DFT results

Formula, Space group, System, experimental value, Theory, Volume [Å³ per atom]
PdCu3, "I4/mmm, no. 139", -, PdCu3 (P4/mmm): volume 12.50 Å³/atom (diffraction), DFT (LDA), 11.9
In3AlSb2Te6, C2/m, -, -, SevenNet-0 (machine-learned potential), 32.4
Sr3La2O6, "I4/mmm, no. 139", -, -, SevenNet-0 (machine-learned potential), 19.7
CsKBe2Br6, "Cm, no. 8", "(100) biaxial strain, ε = +0.75%", -, DFT-r2SCAN, 32.7
Sr2Co3O5, "Immm, no. 71", -, -, DFT-PBEsol, 11.9
Nb, "Cccm, no. 66", -, Nb (Im-3m): volume 18.56 Å³/atom (diffraction), DFT-HSE06, 18.3
Ca2STe, "R-3m, no. 166", -, -, DFT-PBEsol, 26.6
ScPt2Ga, "P6_3/mmc, no. 194", -, -, DFT-HSE06, 17.1